C6H12ClNO2 (P21): calculated and measured properties

### Volume
| source | value | notes |
|---|---|---|
| r2SCAN+rVV10 | 8.66 Å³/atom | calculated |
| experiment | 9.16 Å³/atom | 173 K, diffraction |